Th3Ge2 (P4/mbm): calculated and measured properties

### Lattice constant a
| source | value | notes |
|---|---|---|
| r2SCAN | 7.997 Å | calculated |
| measured | 7.971 Å | Th3Si2 type |
| measured | 7.951 Å | Th3Si2 type |

### Volume
| source | value | notes |
|---|---|---|
| SevenNet-l3i5 (machine-learned potential) | 26.82 Å³/atom | calculated |
| r2SCAN+SOC | 26.61 Å³/atom | calculated |
| PET-OMat-S (machine-learned potential) | 26.69 Å³/atom | calculated |
| PBE | 26.6 Å³/atom | calculated |
| PBEsol | 25.54 Å³/atom | calculated |
| r2SCAN+rVV10 | 26.28 Å³/atom | calculated |
| r2SCAN | 26.62 Å³/atom | calculated |
| measured | 26.51 Å³/atom | diffraction |

### Density
| source | value | notes |
|---|---|---|
| PBE | 10.51 g/cm³ | calculated |
| r2SCAN | 10.5 g/cm³ | calculated |
| r2SCAN+rVV10 | 10.63 g/cm³ | calculated |
| measured | 10.48 g/cm³ | tetragonal |

### Lattice constant c
| source | value | notes |
|---|---|---|
| r2SCAN | 4.165 Å | calculated |
| measured | 4.167 Å | x-ray diffraction |